Task: estimate the DFT (r2SCAN) result for Ag2CdSnTe2SSe (space group P1).
Answer: median energy of optical excitations 3.592 eV and mixing energy relative to Ag2CdSnS3Se and Ag2CdSnTe3Se in the Cm structure 6.372 meV/atom

Task: estimate the HSE12s result for the (10-10) Pd6Ge2S surface (space group P-62m) (12.0 Å film).
Answer: calculated E_gap 0.00 eV

Q: What does DFT (LDA) give for the (100) CuHgSI surface (space group Pna2_1) (10.6 Å film)?
A: The IP is 5.40 eV.

Task: estimate the DFT (LDA) result for the (001) tellurium surface (space group Pm-3m) (9.7 Å film) (remark: doubtful).
Answer: work function φ 4.62 eV
Experimentally, Te (phase not stated) has a work function of 4.95 eV (listed as electronic, not thermal, work function).

Q: What does OFR2 give for monoclinic magnesium tungstate?
A: The calculated maximum gap around the Fermi energy is 3.490 eV and the calculated HOMO-LUMO energy gap ΔE_HL is 3.490 eV.
In the lab, it shows an optical gap of 4.17 eV (at an unstated temperature, by ultraviolet–visible spectroscopy, on a sample made by solid-state reaction).

Q: What does LAK give for AlGa2B3N6 (space group P31m)?
A: The hole effective mass m_h* harmonically averaged over directions is 0.750 mₑ and the mixing energy relative to AlBN2 and GaBN2 in the P3m1 structure is -0.718 meV/atom.

Q: What does r2SCAN-L give for a neutral S interstitial in CuBiHfS4 (space group Imma) (28-atom cell)?
A: The calculated maximum gap around the Fermi energy is 0.697 eV and the calculated HOMO-LUMO energy gap ΔE_HL is 0.697 eV.

Task: estimate the DFT-PBEsol result for In2Ga3Al2N7 (space group Cm).
Answer: bulk modulus 172 GPa

Q: What does r2SCAN+D3(BJ) give for a nanosheet of WMoS4 (space group Pc) (2 layers)?
A: The calculated direct band gap is 1.695 eV.
In experiments on bulk WMoS4 (alloy, P63/mmc), the smallest direct gap is 1.92 eV (80 K, reflectance).

Task: estimate the DFT (r2SCAN) result for CuGaBr4 (space group C2).
Answer: median energy of optical excitations 7.919 eV

Task: estimate the DFT (r2SCAN) result for the (001) surface of InI2 (space group Pnna) (16.6 Å film).
Answer: γ_surf 0.05 J/m^2

Q: What does hybrid DFT (HSE06) give for the (001) surface of LaFeF6 (space group Fm-3m) (8.5 Å film)?
A: The IP is 9.61 eV.

Task: estimate the hybrid DFT (HSE06) result for a Sb-for-Al substitution in TiSi2-type RuAl2 (1 in 16) (remark: doubtful: the moment doesn't fit the electron count, so bands are partly filled on this k-mesh).
Answer: calculated maximum gap around the Fermi energy 0.264 eV, calculated HOMO-LUMO energy gap ΔE_HL 0.000 eV, total spin moment m_s of the cell 1.251 Bohr magnetons and largest on-site spin moment 0.279 Bohr magnetons
When undoped RuAl2 (Fddd) is measured, the band gap is 0.3 eV (polycrystal, 95% dense, Arrhenius fit of resistivity above 500 K).

Q: What does DFT-PBEsol give for a N-for-S substitution (site 2 of 2) in BaHf4S8 (space group R-3m) (1 in 16)?
A: The substitutional energy is 0.14 eV.

Task: estimate the GFN1-xTB (tight binding) result for a Cl-for-S substitution (site 1 of 3) in NbW3S3Se5 (space group P3m1) (1 in 9).
Answer: DOS within ~0.4 eV of E_F 0.360 states/eV per atom

Task: estimate the OFR2 result for the (110) V3CoNi2 surface (space group P4/mmm) (7.1 Å film).
Answer: DOS within ~0.2 eV of E_F 1.378 states/eV per atom

Task: estimate the hybrid DFT (HSE06) result for a neutral Sr self-interstitial in Sr3MoO6 (space group R-3) (40-atom cell).
Answer: calculated maximum gap around the Fermi energy 2.217 eV, calculated HOMO-LUMO energy gap ΔE_HL 1.619 eV, total spin moment m_s of the cell 2 Bohr magnetons and largest on-site spin moment 0.562 Bohr magnetons

Q: What does hybrid DFT (HSE06) give for MnSnSb2O8 (space group Cmmm) (remark: not the ground state)?
A: The magnetization M is 0.42 μB/atom.

Q: What does DFT-PBEsol give for a (10-11)-oriented slab of VSn (about 8 Å thick, with In for the outermost Sn)?
A: The DOS within ~0.2 eV of E_F is 0.965 states/eV per atom, the spin polarization near the Fermi level is 3.90 % and the largest on-site spin moment is 0.647 Bohr magnetons.

Task: estimate the r2SCANh result for a Ni-for-In substitution in corundum-type indium sulfide (1 in 12).
Answer: calculated maximum gap around the Fermi energy 1.081 eV, calculated HOMO-LUMO energy gap ΔE_HL 0.000 eV, total spin moment m_s of the cell 1 Bohr magnetons and largest on-site spin moment 1.185 Bohr magnetons
In experiments on undoped In2S3 (I41/amd), the band gap is 2.1 eV.

Q: What does PBEsol+U give for a Pb-for-Mn substitution in Rb2MnF5 (space group P4/mmm) (1 in 4) (remark: doubtful)?
A: The calculated maximum gap around the Fermi energy is 0.953 eV.

Task: estimate the SG4 result for Pb substituting for Bi (4-fold site) in Ba2Pd4SbBi3 (space group C222) (1 in 9).
Answer: DOS within ~0.4 eV of E_F 0.540 states/eV per atom

Task: estimate the DFT (r2SCAN) result for a Sn-for-P substitution (site 3 of 5) in In6Al2P5As3 (space group P1) (1 in 10).
Answer: a 4.136 angstrom, unit cell dimension b 7.227 angstrom, c lattice constant 14.61 angstrom, ⟨d_NN⟩ (dopant site, 4-fold coordination) 2.749 angstrom and atomic volume change ΔΩ/Ω_0 2.036 %

Task: estimate the HSE03 result for Mn2Fe4CoPd5 (space group Pmm2) (remark: not the ground state).
Answer: calculated E_gap 0.00 eV

Task: estimate the hybrid DFT (HSE06) result for the (11-20) TlNiGaF6 surface (space group P312) (5.2 Å film).
Answer: calculated E_gap 5.40 eV

Task: estimate the SevenNet-l3i5 (machine-learned potential) result for Ca3InN3 (space group Cmcm).
Answer: lowest q = 0 optical phonon frequency ν_opt (minus sign if imaginary) 89.92 cm^-1

Task: estimate the r2SCAN+rVV10 result for GeSi8C (space group Cm).
Answer: heat of formation 0.11 eV atom⁻¹

Q: What does DFT-PBEsol give for Ti4Mn4VFe3Al4 (space group P-43m) (remark: doubtful)?
A: The magnetization M is 0.29 μB/atom.

Q: What does HSE03 give for the (100) surface of ZrS (space group P4/nmm) (16.1 Å film)?
A: The calculated E_gap is 0.00 eV.
Experimentally, bulk ZrS (NaCl type, Fm-3m) has a band gap of 0 eV (a metal, no gap).

Task: estimate the r2SCAN+SOC result for a neutral N monovacancy (site 6 of 7) in InGa7N7As (space group Pm) (32-atom cell).
Answer: DOS within ~0.4 eV of E_F 0.082 states/eV per atom

Q: What does DFT-PBEsol give for a (100)-oriented slab of Cr5Mn (about 13 Å thick ({100} on the underlying cubic axes), with Mo for the outermost Cr)?
A: The mean distance to the closest neighbouring atom is 2.429 angstrom, the vertical distance between the top and bottom atoms is 11.52 angstrom and the shortest interatomic distance between a substituted site and the remainder of the film is 2.518 angstrom.

Q: What does hybrid DFT (HSE06) give for the (100) surface of MgZr (space group P4/nmm) (9.2 Å film)?
A: The work function φ is 3.33 eV.